Computed values

| compound | space group | system | method | remark | result | lab value |
|---|---|---|---|---|---|---|
| rhombohedral ordered AlTe$_{0.25}$Se$_{0.25}$S$_{0.5}$ | #160 | - | PET-MAD-S 1.6+D3(BJ) (machine-learned potential) | - | elastic constant C44 8.58 GPa; Poisson's ratio (Hill average) 0.240 | - |
| rhombohedral Ge$_3$C | #160 | uniaxially strained by -2.25% along [11$\bar{2}$0], zero transverse strain | GGA-PBEsol | doubtful: the average over energy may be far from the value at the Fermi level itself, and can even change the other way | density of states within about 0.2 eV of the Fermi level 0.187 states/eV per atom | - |
| Cd6PbTe7 | R3m | - | SCAN | doubtful: it includes the strain energy of another functional's geometry | energy of formation -0.4 eV/atom | - |
| Mg5HgO6 | Amm2 | - | BLYP+D3(BJ) | - | energy of formation -2.6 eV/atom | - |
| Cd2HgS2Te | Imm2 | - | MVS | - | calculated band gap 1.3 eV | - |
| rhombohedral Sr$_6$Ca$_2$N$_4$Se | #160 | under biaxial strain of +0.8% in the (0001) plane | HSE | - | calculated band gap 0.8 eV | - |
| tetragonal TaTi$_2$Ru$_3$ | #123 | - | PET-OMAD-S (machine-learned potential) | - | lowest optical phonon at the zone centre (negative if imaginary) 93.62 cm⁻¹ | - |
| tetragonal ordered Rb$_{1.5}$K$_{0.5}$S | #115 | - | HSE | - | volume 38 Å³/atom | - |
| trigonal AlB$_5$N$_6$ | #156 | 10 GPa | DFT-LDA | - | calculated band gap 3.1 eV | - |
| rhombohedral LiCrSe$_2$ | #160 | - | PBEsol+DMFT | - | largest lasting moment of a d shell in the paramagnet 3.229 μB; largest instantaneous moment of a d shell 3.424 μB | - |
| monoclinic NaLa$_2$TaS$_3$O$_3$ | #7 | - | GGA-PBEsol | - | static permittivity 22 | - |
| trigonal KFeO$_6$Cl | #149 | - | TM | - | largest spin moment on one atom 1.623 μB | - |
| Ca4SnAs | P4/mmm | - | HSE | - | calculated band gap 0.0 eV | - |
| monoclinic Li$_6$YLuSb$_4$ | #12 | - | HSE | - | calculated band gap 0.2 eV | - |
| tetragonal BaRhCoP$_2$ | #119 | - | GGA-PBEsol | - | volume 18 Å³/atom | - |
| Hf6PtAl2 | P-62m | at 8 GPa | HSEsol | - | volume 19 Å³/atom | - |
| rhombohedral ScAgSeTe | #166 | 1 GPa | DFT-LDA | - | calculated band gap 0.9 eV | - |
| cubic CaInLaGa | #216 | - | LAK | - | calculated band gap 0.0 eV | - |
| D019 Zr$_3$Al | - | - | TASK | - | calculated band gap 0.0 eV | Zr3Al (Pm-3m): band gap 0 eV (a metal, no gap) |
| In3Ga2P4Sb | Cm | +0.75% shear strain between [100] and [010] | HSE | - | lowest optical phonon at the zone centre (negative if imaginary) 60.73 cm⁻¹ | - |
| Cu3RhAl4 | Im-3m | - | HSE | - | energy of formation -0.5 eV/atom | - |
| orthorhombic ordered CuIn$_{0.5}$Ga$_{0.5}$SeS | #42 | - | HSE | - | calculated smallest direct gap 1.090 eV | CuIn0.5Ga0.5SeS (alloy, I-42d): band gap 1.56 eV (nanostructure, 295 K, optical absorption) |
| orthorhombic YNiB$_2$ | #38 | +0.75% [100] uniaxial strain | SCAN+rVV10 | - | density of states within about 0.2 eV of the Fermi level 0.558 states/eV per atom; mean Fermi velocity 2.889 10⁵ m/s; energy relative to the unstrained cell 0.809 meV/atom; uniaxial stress, positive in tension 1.189 GPa | - |
| δ-tungsten carbide | - | under biaxial strain of -3% in the (11$\bar{2}$0) plane | OFR2 | - | volume 10 Å³/atom | unstrained WC (P-6m2): volume 10.38 Å³/atom (300 K, diffraction) |
| trigonal Mg$_2$TiO$_4$ (magnesium orthotitanate) | #164 | - | HSE | - | lattice constant a 6.010 Å; lattice constant c 5.076 Å; density 3.357 g/cm³; mean distance to the nearest neighbour 1.881 Å | Mg2TiO4 (Fd-3m): density 3.52 g/cm³ (single crystal, synthetic octahedral crystals, specific gravity) |
| AlAsO4 | F-43m | - | r2SCAN+D3(BJ)-ATM | - | energy of formation -2.1 eV/atom | AlAsO4 (P3121): formation enthalpy -1431.1 kJ/mol, or -2.4721 eV/atom (298.15 K) |
| Ti2Ta5Nb | I4/mmm | - | r²SCAN | - | density of states within about 0.2 eV of the Fermi level 1.537 states/eV per atom | - |
| monoclinic Na$_2$AcLuSe$_4$ | #10 | - | GGA-PBEsol | - | hole mass (harmonic mean over directions) 0.467 m_e; shear modulus (Hill average) 22.76 GPa; Young's modulus (Hill average) 56.78 GPa; Poisson's ratio (Hill average) 0.247; longitudinal speed of sound in a polycrystal 3.393 km/s | - |
| tetragonal Hg$_4$RhNi | #139 | - | r²SCAN | - | volume 21 Å³/atom | - |
| rhombohedral SrCu$_2$Cd | #166 | - | GGA-PBEsol | - | volume 22 Å³/atom | - |
| trigonal MgHg$_2$Zn$_3$S$_6$ | #156 | 1 GPa | HSE | without LO-TO splitting | top optical phonon 393 cm-1 | - |
| Ga4In | C2/m | - | HSE | doubtful: it includes the strain energy of another functional's geometry | energy of formation 0.1 eV/atom | - |